Simulation summary

crystal; space group; method; ΔEf [eV atom⁻¹]; experiment
MnPSe3; R-3; optB86b-vdW; -0.24; -
In4Te3; Pnnm; revTPSS; -0.24; formation enthalpy = -235.5 kJ/mol (powder, 298.15 K, bomb calorimetry of the reaction with Te to InTe)